DFT results

r²SCAN+rVV10 predicts that monoclinic Ag$_2$BaSiTe$_2$S$_2$ (space group #5) has a formation energy of -0.81 eV/atom. r²SCAN gives monoclinic La$_4$Ru$_2$Zn$_3$ intermetallic (space group #12) a formation energy of -0.31 eV/atom. r²SCAN+rVV10 predicts that monoclinic copper plutonium bromide (CuPuBr$_6$) (space group #12) has a formation energy of -1.11 eV/atom. r²SCAN+rVV10 gives monoclinic LaPS$_4$ (space group #11) a formation energy of -1.28 eV/atom. r²SCAN gives rhombohedral TiCo$_3$ intermetallic (space group #166) a formation energy of -0.14 eV/atom. r²SCAN predicts that monoclinic NH$_4$NaLi$_2$S$_2$O$_8$ (space group #5) has a formation energy of -1.55 eV/atom. r²SCAN predicts that rhombohedral Sc$_4$Mg$_3$In intermetallic (space group #166) has a formation energy of -0.20 eV/atom. r²SCAN gives tetragonal Cu$_3$Ag intermetallic (space group #129) a formation energy of 0.06 eV/atom. r²SCAN predicts that rhombohedral Ba$_{12}$Ag$_6$Au intermetallic (space group #148) has a formation energy of -0.20 eV/atom. r²SCAN+U+rVV10 predicts that trigonal nickel platinum chloride (NiPtCl$_6$) (space group #163) has a formation energy of -0.79 eV/atom. r²SCAN+rVV10 gives monoclinic IrClF$_4$ (space group #4) a formation energy of -1.42 eV/atom. r²SCAN+rVV10 gives monoclinic C$_8$H$_{16}$Br$_4$S$_2$Te (space group #14) a formation energy of -0.21 eV/atom. r²SCAN+rVV10 gives orthorhombic cesium sodium palladium antimonide (CsNaPdSb$_2$) (space group #63) a formation energy of -0.56 eV/atom. r²SCAN+rVV10 gives C8H17N3O4 (space group P21) a formation energy of -0.38 eV/atom. r²SCAN predicts that cubic barium strontium tin oxide (Ba$_4$SrSn$_3$O$_{12}$) (space group #229) has a formation energy of -2.34 eV/atom. r²SCAN+rVV10 predicts that orthorhombic C$_{14}$H$_8$O$_3$ (space group #18) has a formation energy of -0.18 eV/atom. r²SCAN gives CsTaV2O8 (space group P21/m) a formation energy of -2.74 eV/atom. r²SCAN gives monoclinic Sr$_6$Ag$_2$Au intermetallic (space group #14) a formation energy of -0.31 eV/atom. r²SCAN gives Nb4Al2CN (space group P-3m1) a formation energy of -0.70 eV/atom. r²SCAN+U predicts that Li3Ni3MnO8 (space group P-1) has a formation energy of -1.59 eV/atom. r²SCAN predicts that Li6Eu2P5 (space group I4/mmm) has a formation energy of -0.97 eV/atom. r²SCAN gives La2Pd2Au (space group Cmmm) a formation energy of -0.89 eV/atom. r²SCAN gives tetragonal CaAu$_8$Al$_4$ intermetallic (space group #139) a formation energy of -0.48 eV/atom. r²SCAN+rVV10 gives AgSCl5 (space group Imma) a formation energy of -0.36 eV/atom. r²SCAN gives orthorhombic Sc$_2$Mg$_5$Al intermetallic (space group #38) a formation energy of -0.10 eV/atom. r²SCAN predicts that tetragonal scandium nickel aluminum germanide (Sc$_2$NiAl$_4$Ge$_2$) (space group #139) has a formation energy of -0.62 eV/atom. r²SCAN+rVV10 gives triclinic C$_{12}$H$_{17}$AlK$_4$O$_{18}$ (space group #2) a formation energy of -1.15 eV/atom. r²SCAN gives orthorhombic PtGa intermetallic (space group #62) a formation energy of -0.71 eV/atom. In experiments on PtGa (P213), the formation enthalpy is -0.594 eV per atom (give or take 0.024, by direct synthesis calorimetry). r²SCAN gives PdCuZnGa (space group F-43m) a formation energy of -0.34 eV/atom. r²SCAN predicts that monoclinic YbGa$_4$ intermetallic (space group #12) has a formation energy of -0.43 eV/atom. r²SCAN gives tetragonal Ti$_2$CoPd intermetallic (space group #123) a formation energy of -0.44 eV/atom. r²SCAN gives monoclinic Sc$_2$Pd$_2$Au intermetallic (space group #15) a formation energy of -0.83 eV/atom.